crystal & symmetry & system & theory & calculated E_gap [eV] & experiment \\
\hline
ordered Hf0.5Zr0.25Ti0.25S2 & No. 10 & +3.38% shear strain between [010] and [001] & r²SCAN+rVV10 & 0.52 & - \\
C5Ti8 & No. 166 & +1.5% uniaxial strain along [0001] & DFT (PBE) & 0.00 & - \\
Ti & No. 225 & -1.5% biaxial strain in the (110) plane & optB88-vdW & 0.00 & unstrained Ti (P63/mmc): band gap = 0 eV (a metal, no gap) \\
Mo3Te8Zr & No. 6 & - & optB88-vdW & 0.00 & - \\
As2OPb4 & No. 139 & - & HSE06 hybrid DFT & 0.00 & - \\
Zn3PSb & Pmm2 & - & PBEsol+D3(BJ) & 0.00 & - \\
α-RbAlF4 & P4/mbm & - & LAK & 7.68 & - \\
CoNiPt2Si4 & No. 6 & at 1.5 GPa & r2SCAN meta-GGA & 0.00 & - \\